compound & symmetry & case & theory & remark & result & measured \\
\hline
CdZn₃S₂Te₂ & Cmm2 & uniaxial strain ∥ [001]: +1.5%, transverse dimensions constant & r2SCAN & - & mean distance to the nearest neighbour 2.482 Å; shortest distance from S to its first shell of neighbours 2.395 Å; longest distance from S to its first shell of neighbours 2.582 Å & - \\
TaNbC₂ & P4/mmm & [110] axis strained uniaxially by +1.5% & WC & without LO-TO splitting & highest zone-center phonon frequency 628 cm⁻¹ & - \\
TaSiC₂ & P6₃mc & - & PBEsol & - & formation energy 0.10 eV per atom & - \\
Cd₂AsCl & R3m & - & r²SCAN+D3(BJ) & - & formation energy -0.48 eV per atom & - \\
YCdInO₄ & R3m & - & PBEsol & - & volume 15.0 Å³ per atom & - \\
Na₂O & Pn3̄m & - & PBEsol & - & volume 20.8 Å³ per atom & Na2O (Fm-3m): volume 14.25 Å³/atom (diffraction) \\
Zn₃GaN & Pm3̄m & - & AM05 & - & density of states within about 0.2 eV of the Fermi level 0.431 states/eV per atom & - \\
Pd₄Co₂Si₃ & Amm2 & without spin polarization & PBE & - & volume 13.3 Å³ per atom & - \\
BaIr₂Bi₂ & I4/mmm & - & PET-MAD-S 1.6 (machine-learned potential) & - & volume 26.7 Å³ per atom & - \\
wurtzite BN & - & - & PBE+D3(BJ) & - & bulk modulus 383 GPa & bulk modulus 400 GPa (wurtzite, 300 K) \\
Mg₅ZnO₆ & C2/m & biaxially strained by +2.4% in the (001) plane, cell otherwise fixed & PBEsol & - & mean distance to the nearest neighbour 2.110 Å; shortest distance from Mg to its first shell of neighbours 2.107 Å; longest distance from Mg to its first shell of neighbours 2.160 Å & - \\
CaMnSe₂ & I4₁/amd & - & SevenNet-0 (machine-learned potential) & - & formation energy -1.18 eV per atom & - \\
CsCl-type IrGa & Pm3̄m & - & r2SCAN & - & density 15.65 g/cm³; mean distance to the nearest neighbour 2.623 Å; lattice constant a 3.029 Å; mean distance from the Ga site to its 8 nearest neighbours 2.623 Å & a = 3.004 Å (diffraction) \\
IrCoNiSi₆ & Imm2 & - & revPBE & doubtful: it includes the strain energy of another functional's geometry & formation energy -0.40 eV per atom & - \\
Cs₂MnCoI₆ & P3̄m1 & - & PET-OMat-S (machine-learned potential) & - & volume 41.3 Å³ per atom & - \\
HfTe₂ & P3̄m1 & - & PBE+D3(BJ) & doubtful & Drude plasma energy (mean over directions) 2.813 eV; Drude plasma energy (along c) 1.808 eV & - \\
cubic perovskite CaCoO₃ & - & - & MACE-MPA-0 (machine-learned potential) & - & volume 10.9 Å³ per atom & - \\
Cu₂TaNbO₆ & R3 & - & MACE-MPA-0 (machine-learned potential) & without LO-TO splitting & highest zone-center phonon frequency 772 cm⁻¹ & - \\
SnGeO₂ & Cmc2₁ & pressurized to 1.5 GPa & rev-vdW-DF2 & - & mean electron effective mass 0.37 electron masses & - \\
MgInAlO₄ & R3m & uniaxial strain ∥ [11̄00]: +2%, transverse dimensions constant & PBE & - & mean electron effective mass 0.30 electron masses & - \\
Cs2NaInCl6 & Fm-3m & - & PBEsol & - & lattice constant a 10.49 Å; density 3.541 g/cm³; mean distance to the nearest neighbour 2.776 Å; shortest distance from Cl to its first shell of neighbours 2.515 Å; longest distance from Cl to its first shell of neighbours 2.733 Å & a = 10.536 Å (powder X-ray diffraction) \\
CdHgSSe & P3m1 & [112̄0] axis strained uniaxially by -0.75% & PBE & - & energy relative to the unstrained cell 0.214 meV/atom; uniaxial stress, positive in tension -0.296 GPa & - \\
H₄SnN₂F₂ & C2/m & - & GLLB-SC & - & mean electron effective mass 0.47 electron masses & - \\
CGe₂Si₂ & R3m & pressurized to 1 GPa & rev-vdW-DF2 & - & volume 17.2 Å³ per atom & - \\
Mg₅Cu₂O₇ & I4/mmm & - & SevenNet-0 (machine-learned potential) & - & lowest optical phonon at the zone centre (negative if imaginary) 84.36 cm⁻¹ & - \\
W₅Ge₃ & P6₃/mcm & under biaxial strain of +1% in the (101̄0) plane & SevenNet-0 (machine-learned potential) & - & energy relative to the unstrained cell 0.223 meV/atom; mean in-plane stress, positive in tension 1.710 GPa & - \\
Hf₂SSe₃ & P3m1 & - & r²SCAN+rVV10 & - & lowest optical phonon at the zone centre (negative if imaginary) 21.06 cm⁻¹ & - \\
GeSi₃ & Pmm2 & pressurized to 4 GPa & GFN1-xTB (tight binding) & - & volume 21.6 Å³ per atom & - \\
ZrN & P6₃/mmc & under biaxial strain of +3% in the (0001) plane & PET-MAD-S 1.6 (machine-learned potential) & - & energy relative to the unstrained cell 32.55 meV/atom; mean in-plane stress, positive in tension 13.54 GPa & - \\
Ta₂Nb₂AsP₃ & Cm & under biaxial strain of -1.2% in the (010) plane & optB88-vdW & - & energy relative to the unstrained cell 4.639 meV/atom; mean in-plane stress, positive in tension -3.819 GPa & - \\
GaAlPSb & Pmm2 & - & MACE-MPA-0 (machine-learned potential) & - & bulk modulus 66 GPa & - \\
SbAlSe₂Te & R3m & - & SevenNet-l3i5+D3(BJ) (machine-learned potential) & without LO-TO splitting & highest zone-center phonon frequency 285 cm⁻¹ & - \\